* lutetium indium gallium oxide LuIn$_{2}$GaO$_{6}$ (No. 146): MACE-MPA-0 (machine-learned potential) volume 12.4 Å³ per atom
* Au$_{5}$CuSn$_{6}$ intermetallic (No. 164), under biaxial strain of -1.6% in the (0001) plane: r²SCAN volume 21.7 Å³ per atom
* zinc tin oxide ZnSnO$_{3}$ (No. 161): LDA (remark: doubtful) hole mass (harmonic mean over directions) 2.446 m_e
* stishovite (O$_{2}$Si) (No. 136): GGA-PBE (remark: doubtful: the differences between the cells may be largely numerical noise or rounding) mean electron effective mass 0.42 electron masses [experiment: O2Si (amorphous): electron mass 0.5 m_e (film, tunnelling effective mass, thermally grown thin oxide, Fowler-Nordheim tunnelling)]
* calcium copper phosphide Ca$_{2}$Cu$_{6}$P$_{5}$ (No. 139), under biaxial strain of +1% in the (001) plane: PET-OMat-S (machine-learned potential) energy relative to the unstrained cell 1.298 meV/atom, mean in-plane stress, positive in tension 1.347 GPa
* NaInH4 (R-3m): rev-vdW-DF2 volume 11.6 Å³ per atom
* Al$_{5}$BP$_{6}$ (No. 8): PET-OMat-S (machine-learned potential) bulk modulus 90 GPa
* gallium aluminum antimonide Ga$_{2}$AlSb$_{3}$ (No. 119): HSE06@PBE calculated band gap 0.72 eV
* O$_{5}$SiW (No. 107): GGA-PBEsol volume 14.8 Å³ per atom
* O$_{6}$TeW (No. 99): r²SCAN density 6.254 g/cm³, mean distance to the nearest neighbour 1.858 Å, lattice constant a 5.330 Å, lattice constant c 3.807 Å, mean distance from the Te site to its 3 nearest neighbours 1.880 Å
* CrNi$_{3}$ intermetallic (No. 166), under biaxial strain of -3.6% in the (0001) plane: MEAM (force field) volume 10.6 Å³ per atom
* magnesium titanium oxide MgTiO$_{3}$ (No. 99), under 2.5 GPa pressure: LDA volume 11.4 Å³ per atom [experiment: MgTiO3 (R-3) at ambient pressure: volume 10.25 Å³/atom (diffraction)]